- Rb2Pb(SeO3)2 (R-3m, No. 166): HSE theoretical bandgap 4.3 eV
- CaBiGaO5 (C2/c, No. 15): r²SCAN average Bader volume of Ca 12.7 Å³, average Bader volume of Bi 12.3 Å³, average Bader volume of Ga 9.0 Å³, average Bader volume of O 15.1 Å³
- La3Ni2Sn2 (Immm, No. 71): r²SCAN real part of the dielectric function at 633 nm 1.9, imaginary part of the dielectric constant at a wavelength of 633 nm 14
- C15H19AuClN3O (P2_1, No. 4): r2SCAN+rVV10 atomic volume 10 Å³ per atom
- C6H14ClEuN10O7 (P-1, No. 2): r2SCAN+rVV10 energy separation to the next valence band of the same spin 0.02 eV
- C14H18ClCuN4S2 (P-1, No. 2): r2SCAN+rVV10 first-neighbor distance r(H–Cl) 2.25 angstrom
- Hf5NbRu6 (Immm, No. 71): r²SCAN EFG tensor eigenvalue V_zz for Nb 0.36 ×10²¹ V/m², asymmetry parameter of the electric field gradient at Nb 0.46, Nb quadrupolar coupling constant C_Q (absolute value) 2.82 MHz, highest zero-field quadrupole resonance frequency of the Nb nuclei 0.462 MHz
- SrRh2O4 (Pmmn, No. 59): r²SCAN conduction-band effective mass 1.10 m_0
- PdSn2 (Fm-3m, No. 225): r²SCAN E_f -0.3 eV per atom [measured: PdSn2 (I41/acd): formation enthalpy -150 kJ/mol (at 300 K, by direct drop calorimetry)]
- Rb3CaF6 (P-1, No. 2): r²SCAN electron occupation of the 4p subshell per rubidium atom 6.0, rubidium 4p band centre (filled states only, valence band top at zero) -7.29 eV, electron occupation of the 2p subshell per fluorine atom 5.7, fluorine 2p band centre (filled states only, valence band top at zero) -1.02 eV
- Tl2PaF7 (C2/c, No. 15): r2SCAN + SOC SOC-induced valence-band spin splitting 0.00 meV, valence-band spin-splitting coefficient α 0.00 eV Å, spin-orbit-induced spin splitting in the conduction band 0.00 meV, CB spin-splitting coefficient α 0.00 eV Å
- Y2Cd3Pb3 (Pmmm, No. 47): r²SCAN Fermi-level density of states 0.43 per eV per atom